Calculated properties

compound	space group	system	theory	remark	mean atomic volume [Å3/atom]	experiment
zinc-blende AlP	-	biaxially strained by -2.4% in the (110) plane	GFN1-xTB (tight binding)	-	20.8	-
Bi1 H2 O4 Y1	Pm, No. 6	-	MACE-MPA-0 (machine-learned potential)	-	12.2	-
As1 In3 P2	Imm2, No. 44	-	GFN1-xTB (tight binding)	-	27.0	-
Mo2 Nb1 P4 Ta1	P3m1, No. 156	-	PBE	-	15.3	-
Al1 Cu1 Ni1	Cm, No. 8	uniaxially strained by -2.4% along [001]	PBE	-	12.3	-
CaBi2O4	R3m	-	CHGNet 0.3.0 (machine-learned potential)	-	17.6	-
Fe1 La1 O3	Pm-3m, No. 221	-	PBE	-	11.6	Fe1 La1 O3 (Pnma): volume 12.11 Å³/atom (diffraction)
N3 Ta1 W2	P-6m2, No. 187	-	PBEsol	-	10.3	-
As1 Br1 Na4	I4/mmm, No. 139	-	PBE	-	29.0	-
N5 Nb1 Ti4	C2/m, No. 12	uniaxially strained by -1% along [100]	GFN1-xTB (tight binding)	-	8.5	-
karrooite (MgTi2O5)	Cmcm, No. 63	biaxially strained by +0.5% in the (001) plane	PET-MAD-S 1.6+D3(BJ) (machine-learned potential)	-	11.3	unstrained MgTi2O5 (Cmcm): volume 11.37 Å³/atom (diffraction)
Sr6CN2S	P4/mmm	-	PBEsol	-	24.4	-
Hf1 S1 Se1	P3m1, No. 156	-	SevenNet-0+D3(BJ) (machine-learned potential)	-	22.5	-
Ge4 Pb1 Si1 Sn2	Pm, No. 6	-	r2SCAN+rVV10	-	27.1	-
Co1 Nb4 S8	P6_3/mmc, No. 194	-	MACE-MPA-0 (machine-learned potential)	-	17.7	-
Co2 Mo2 Ni1	I4/mmm, No. 139	biaxially strained by +1.5% in the (110) plane	CHGNet 0.3.0 (machine-learned potential)	-	12.8	-
Hf1 N2 Ti1	P4/mmm, No. 123	-	PET-MAD-S 1.6 (machine-learned potential)	-	10.7	-
N5 Ti3 Zr2	I4/mmm, No. 139	-	PBEsol	-	10.4	-
O4 Si1 Ti1	P2_1, No. 4	-	PBEsol	doubtful: it relaxed to a cell whose proportions differ from the given one's by over 8%	20.8	-
Mg3 Se4 Zn1	Cmmm, No. 65	-	PBEsol	-	19.7	-
Ga1 In3 P4	Amm2, No. 38	biaxially strained by +1.5% in the (001) plane	LDA	-	23.9	-
V5B2Si T2 phase	-	uniaxially strained by +1% along [110]	PBEsol	-	11.1	unstrained V5B2Si (I4/mcm): volume 11.38 Å³/atom (diffraction)
14H-SiC	-	biaxially strained by +1.6% in the (0001) plane	GFN1-xTB (tight binding)	-	11.6	unstrained SiC (P3m1): volume 10.35 Å³/atom (diffraction)
orthorhombic ZnGeN2	Pna2_1, No. 33	biaxially strained by -3% in the (001) plane	PET-OMAD-S (machine-learned potential)	-	10.8	unstrained ZnGeN2 (Pna21): volume 11.40 Å³/atom (diffraction)
Au1 I1 Te2	Pmma, No. 51	-	PET-OMat-S (machine-learned potential)	-	32.2	volume 30.24 Å³/atom (diffraction)
N4 Sn3	P31c, No. 159	-	PBEsol	-	16.9	-
Br3 P1 Sc2	P4/mmm, No. 123	-	revPBE	-	26.4	-
Ca1 Cl6 Pb1 Sn1	P312, No. 149	biaxially strained by +1.2% in the (0001) plane	PET-OMat-S (machine-learned potential)	-	31.1	-
Al2 O6 Sr1 Zr1	P4/mmm, No. 123	-	PW91	-	10.3	-
ZrTiO4	P2/c	+2% biaxial strain in the (010) plane	PBE	-	13.3	-
InSb3S6	R3m	-	PET-OMAD-S+D3(BJ) (machine-learned potential)	-	21.9	-
C2 Ta1 Zr1	R-3m, No. 166	-	r2SCAN+SOC	-	12.0	-